First-principles data

Task: estimate the HSE result for TlCaSiF7 in Cmcm.
Answer: calculated band gap 4.43 eV

Task: estimate the DD-r2SCANH with spin-orbit coupling result for CuAu-ordered copper aluminum disulfide.
Answer: calculated band gap 3.20 eV
In experiments on CuAlS2 (I-42d), the band gap is 3.5 eV (optical absorption and thermoreflectance).

Task: estimate the HSEsol result for Cu4TiS4 in I-42m.
Answer: calculated band gap 1.86 eV

Q: What does r²SCAN give for Y2Te3 (yttrium(III) telluride) in Cmcm?
A: The calculated band gap is 0.33 eV.

Task: estimate the HSE result for AuTe2Cl in Cmcm.
Answer: calculated band gap 0.30 eV

Q: What does HSE give for antifluorite sodium telluride?
A: The calculated band gap is 2.93 eV.

Task: estimate the GW (G₀W₀@r2SCAN) result for rock-salt sodium chloride (start: r²SCAN).
Answer: calculated band gap 8.71 eV
In the lab, it shows a band gap of 8.5 eV.

Task: estimate the r2SCAN+U+rVV10 result for ZnCo2MnO4 in Pm.
Answer: calculated band gap 0.55 eV

Q: What does an optimally tuned hybrid with spin-orbit coupling give for scheelite-type BaWO4 in I41/a?
A: The calculated band gap is 7.36 eV.

Task: estimate the HSE result for CdAu2O4 in I41/a.
Answer: calculated band gap 2.98 eV

Q: What does HSE give for KBrO3 (potassium bromate) in R3m?
A: The calculated band gap is 5.17 eV.

Task: estimate the HSE06 with spin-orbit coupling result for RbPbBr3 (rubidium lead bromide) in Pnma.
Answer: calculated band gap 3.15 eV

Task: estimate the HSE result for Bi2O2(SeO3) in Cmc21.
Answer: calculated band gap 4.03 eV

Task: estimate the HSE result for RbCu2Br3 in Cmcm.
Answer: calculated band gap 3.40 eV

Task: estimate the r2SCAN+U result for LiAlVF6 in P312.
Answer: calculated band gap 4.07 eV

Q: What does r²SCAN give for Li3Yb3Sb2As in P-62m?
A: The calculated band gap is 0.00 eV.